zinc-blende InP in No. 216 (-1% strain applied along the [110] axis) was studied in DFT (PBE), where its volume equals 26 A^3/atom. As measured, unstrained InP (F-43m) has a volume of 25.27 Å³/atom (diffraction).
Within DFT (r2SCAN), VZrHf₂O₈ in No. 65 is found to have a volume of 12 A^3/atom.
Within DFT (PBEsol), NbVCN in No. 156 (-1.5% equibiaxial strain in (0001)) is found to have a volume of 9 A^3/atom.
Within DFT (PBEsol), thortveitite (Sc₂Si₂O₇) is found to have a volume of 12 A^3/atom. Measurements on it find a volume of 11.47 Å³/atom (diffraction).
ordered Ga₀.₂₅Al₀.₇₅As in No. 8 (Cm configuration, 42% heteroatomic pairs) was studied in PET-OMAD-S (machine-learned potential), where its volume equals 23 A^3/atom.
Within rigid-ion Morse (force field), ordered Sn₀.₇₅Si₀.₂₅O₂ in No. 148 (+3% strain applied along the [112̄0] axis) is found to have a volume of 10 A^3/atom.
6H-SiC (initially P63mc, polymorph 2) was studied in Tersoff (force field), where its volume equals 10 A^3/atom. In the lab, SiC (P63mc) shows a volume of 10.36 Å³/atom (6-layer polytype, diffraction).
Within SevenNet-0 (machine-learned potential), YGaN2 in P4/mmm is found to have a volume of 13 A^3/atom.